{"compound": "Ba2MnZn2As2O2", "space_group": "#139", "system": "+1% biaxial strain in the (001) plane", "method": "AM05", "theoretical band gap [eV]": 0.0}
{"compound": "GeSi5", "space_group": "Imm2", "system": "-2.25% uniaxial strain along [010], other dimensions held", "method": "optB88-vdW", "theoretical band gap [eV]": 0.4}
{"compound": "Y2La2O", "space_group": "#123", "system": "on the lattice of Y2Sc2O", "method": "HSE06 hybrid DFT", "theoretical band gap [eV]": 0.0}
{"compound": "CdSbP", "space_group": "#1", "method": "HSE06 hybrid DFT", "theoretical band gap [eV]": 0.8}
{"compound": "spinel MgV2O4", "space_group": "Fd-3m", "method": "HSE06 hybrid DFT", "remark": "not the ground state; doubtful: the run may have ended in a false, metastable or unconverged electronic or spin state", "theoretical band gap [eV]": 0.0}
{"compound": "V3Mo5", "space_group": "#123", "system": "-1% biaxial strain in the (001) plane", "method": "DFT (PBEsol)", "theoretical band gap [eV]": 0.0}
{"compound": "InAl2AsBi2", "space_group": "P3m1", "system": "on the lattice of InAl2AsSb2", "method": "MS2", "theoretical band gap [eV]": 0.0}
{"compound": "BiSbSeTe2", "space_group": "#10", "system": "-0.75% uniaxial strain along [010]", "method": "rVV10", "theoretical band gap [eV]": 0.0}
{"compound": "CrB-type NbB", "system": "+1.5% shear strain between [001] and [010]", "method": "HSE06 hybrid DFT", "theoretical band gap [eV]": 0.0, "experimental value": "unstrained NbB (Cmcm): band gap = 0 eV (a metal, no gap)"}
{"compound": "CaAl2SnO6", "space_group": "#146", "method": "HSE06 hybrid DFT", "theoretical band gap [eV]": 4.4}
{"compound": "Ag2CoSnS4", "space_group": "I-42m", "method": "HISS", "theoretical band gap [eV]": 2.2}
{"compound": "GaAl2Sb3", "space_group": "#20", "method": "GW (G0W0 from r2SCAN)", "theoretical band gap [eV]": 1.6}
{"compound": "Ti2In", "space_group": "#63", "method": "HSEsol", "theoretical band gap [eV]": 0.0}
{"compound": "AuAgIn4", "space_group": "#10", "system": "on the lattice of AuAgSn4", "method": "optB86b-vdW", "theoretical band gap [eV]": 0.0}
{"compound": "CsLi2RhCl6", "space_group": "R-3", "method": "DFT (PBEsol)", "theoretical band gap [eV]": 2.0}
{"compound": "BaTa2F6", "space_group": "#162", "method": "HSE06 hybrid DFT", "theoretical band gap [eV]": 0.6}
{"compound": "PbZnSe2", "space_group": "#186", "method": "r2SCAN meta-GGA", "theoretical band gap [eV]": 1.2}
{"compound": "pyrite-type GeN2", "system": "+1.5% biaxial strain in the (001) plane, other dimensions held", "method": "HSE06 hybrid DFT", "theoretical band gap [eV]": 3.5}
{"compound": "BaCaMg2", "space_group": "P4/mmm", "system": "on the lattice of BaSrMg2", "method": "MS0", "theoretical band gap [eV]": 0.0}
{"compound": "wurtzite ZnS", "space_group": "#186", "system": "-4.5% uniaxial strain along [1-100]", "method": "M05-2X", "theoretical band gap [eV]": 5.7, "experimental value": "unstrained ZnS (2H, P63mc): band gap = 3.91 eV (2 K, gap at Gamma)"}
{"compound": "SO2", "space_group": "#40", "method": "HSE12", "theoretical band gap [eV]": 6.4}
{"compound": "W2Cu3Zn", "space_group": "#123", "system": "on the lattice of W2Ir3Zn", "method": "HSE06 hybrid DFT", "theoretical band gap [eV]": 0.0}
{"compound": "NaBO2", "space_group": "Cmc21", "system": "+3% uniaxial strain along [010], other dimensions held", "method": "HSE06 hybrid DFT", "theoretical band gap [eV]": 5.9}
{"compound": "CdZnIn4O8", "space_group": "R3m", "method": "LDA (VWN)", "theoretical band gap [eV]": 0.4}